Simulation summary

FeMnTe₂ (space group #164), (101̄0)-oriented surface, 14.1 Å thin film / AM05 / total magnetic moment per atom 1.26 μB per atom
L12-ordered PtFe₃, (111)-oriented surface, 4.2 Å thin film / PW91 / theoretical band-gap energy 0.00 eV
Co (space group Fm-3m), (111) surface, 18.3 Å film / DFT-PBEsol / total magnetic moment per atom 1.69 μB per atom
Sn₄RuMg (space group #140) / DFT-PBEsol (remark: doubtful) / electronic DOS in a window of about ±0.4 eV centered on the Fermi energy 0.215 states/eV per atom
ordered Sc₀.₇₅Al₀.₂₅N (space group #221) / DFT (LDA) / average volume per atom 10.3 Å³ per atom
ThOs2B2 (space group Fddd), Ba substituting for Th, 1 in 6 / DFT-r2SCAN / a-axis length 6.586 Å / unit-cell edge length b 9.127 Å / cell length c 10.19 Å / doped-site bond distance d_avg, averaged over the 10 nearest neighbours 3.081 Å / ΔV_atom/V_atom 1.014 %
WHfN₂ (space group #187), neutral Hf_W, 36-atom host supercell / DFT-PBE / mean radial displacement of the defect's first coordination shell (positive outward) 0.062 Å / largest displacement of a host atom 0.063 Å
rock-salt caesium chloride (space group #225) / PBEsol+D3(BJ) / formation energy -2.15 eV atom⁻¹ [expt.: CsCl (CsCl type, Pm-3m): formation enthalpy = -433 kJ/mol (298 K)]
TiHfNi₂O₆ (space group #146) / DFT-PBE (remark: doubtful) / a-axis length 5.208 Å / cell length c 13.88 Å
GaAlP2 (space group P3m1), (11-20) surface, 5.8 Å film / PET-OMat-S (machine-learned potential) / specific surface energy 0.78 J m⁻²
GeSb₂S₂Te₂ (space group #160) / DFT-PBE (remark: doubtful: the gap is so narrow that the bands may be crossed or inverted) / theoretical min. direct gap 0.086 eV
rammelsbergite (nickel diarsenide), (100)-oriented surface, 11.7 Å thin film / DFT-PBE / electronic DOS in a window of about ±0.2 eV centered on the Fermi energy 0.362 states/eV per atom
WS2, neutral S vacancy in a sheet, 36-atom cell, W-rich / PET-OMat-S (machine-learned potential) / defect formation enthalpy ΔH_f 1.75 eV
IrPtGeSi (space group Pmn21), (100) surface, 5.4 Å film / DFT-r2SCAN / specific surface energy 1.76 J m⁻²
PdNiCo₂Fe₄ (space group #51) / MS2 / theoretical band-gap energy 0.00 eV
scheelite-type rubidium pertechnetate, (001)-oriented surface, 13.1 Å thin film / DFT-PBEsol / average nearest-neighbour interatomic distance 1.911 Å / vertical distance between the film's topmost and bottommost nuclei 11.68 Å / smallest interatomic separation 1.706 Å
ordered W₀.₇₅Mo₀.₂₅Si₂ (space group #65), Ta_W (site 1 of 2), sublattice concentration 1/9 / DFT-r2SCAN / a-axis length 4.547 Å / unit-cell edge length b 7.834 Å / cell length c 9.096 Å / doped-site bond distance d_avg, averaged over the 10 nearest neighbours 2.628 Å / ΔV_atom/V_atom 0.625 %
CdAg₂Li (space group #225), (110)-oriented surface, 11.7 Å thin film / revPBE+D3(BJ) (remark: doubtful: it includes the strain energy of another functional's geometry) / specific surface energy 1.31 J m⁻²
BiZnCaF (space group #129), (100)-oriented surface, 8.4 Å thin film / DFT (LDA) / CBM depth below vacuum 2.78 eV
NbNiAl2 (space group I-4m2) / DFT-PBEsol / a-axis length 3.773 Å / cell length c 8.099 Å
Zn₄CdS₄Se (space group #160) / Stillinger-Weber (force field) / bulk elastic modulus 83 GPa
beta-Ag2Te (space group P21/c), (001) surface, 15.2 Å film / DFT-HSE06 / theoretical min. direct gap 0.327 eV
hafnium trisulphide (HfS₃) (space group #11) / PBE+D3(BJ) (remark: doubtful) / ε(0) 10.9
nickel hexathiohypodiphosphate (NiPS₃) (space group #12) / rev-vdW-DF2 / a-axis length 5.785 Å / unit-cell edge length b 10.02 Å / cell length c 6.534 Å [expt.: a = 5.81 Å (on the paper's own axes)]
CsCl-type RhSc, (110)-oriented surface, 13.5 Å thin film / DFT-r2SCAN / average nearest-neighbour interatomic distance 2.728 Å / vertical distance between the film's topmost and bottommost nuclei 11.40 Å / smallest interatomic separation 2.631 Å
boron nitride (BN), Al_B in a sheet, sublattice concentration 1/16 / DFT-HSE06 / theoretical max. energy gap near E_F 4.928 eV / theoretical electronic gap between occupied and empty levels 4.928 eV
BaCu2As2, (101) film, about 8 Å thick (on the ordered crystal's own axes), with P for the outermost As / DFT-PBEsol / theoretical band-gap energy 0.00 eV
PtMo (space group #51), (100)-oriented surface, 11.2 Å thin film / WC (remark: doubtful: it includes the strain energy of another functional's geometry) / specific surface energy 2.62 J m⁻²
titanium monosilicide (TiSi) (space group #65) / DFT-PBEsol / electronic DOS in a window of about ±0.2 eV centered on the Fermi energy 0.568 states/eV per atom / avg. Fermi velocity v_F 4.451 10⁵ m/s
Sc₄YN₅ (space group #12), (110)-oriented surface, 9.1 Å thin film / DFT-PBE / CBM depth below vacuum 2.81 eV
Co₄Fe (space group #139) / MACE-MPA-0 (machine-learned potential) (remark: without LO-TO splitting) / ω_max(Γ) 222 1/cm
ScYAs₂ (space group #123), (110)-oriented surface, 8.4 Å thin film / DFT-PBEsol / specific surface energy 0.75 J m⁻²